{"formula": "hexagonal Sc₃PtCu₂Al₃ intermetallic", "sg": "P6̄2m", "xc": "AM05", "heat of formation [eV/atom]": -0.64}
{"formula": "cubic perovskite SrSiO₃", "case": "-1% (001) biaxial strain", "xc": "r2SCAN0", "atomic volume [Å³/atom]": 9.5, "measured": "unstrained SrSiO3 (C2/c): volume 14.87 Å³/atom (293 K, diffraction)"}
{"formula": "tetragonal barium zirconium sulfide (Ba₄Zr₃S₁₀)", "sg": "I4/mmm", "xc": "DFT-PBEsol", "atomic volume [Å³/atom]": 25.6}
{"formula": "Ta2Mn3Al", "sg": "Cmmm", "xc": "PET-OMat-S (machine-learned potential)", "B0 [GPa]": 186}